Simulation summary

We ran r²SCAN on ordered Hf0.2Zr0.8O2 [#166] (10 GPa) and found that its volume is 10.6 A^3/atom.
We ran PET-OMat-S (machine-learned potential) on manganese selenogallate (MnGa2Se4) [#121] (remark: not the ground state) and found that its volume is 25.5 A^3/atom. As measured, MnGa2Se4 (I-4) has a volume of 24.76 Å³/atom (diffraction).
We ran LDA on Ge3O8Zr [#12] (6 GPa) and found that its volume is 9.8 A^3/atom.
We ran PBE+D3(BJ) on Sr2OSe [R-3m] and found that its volume is 23.0 A^3/atom.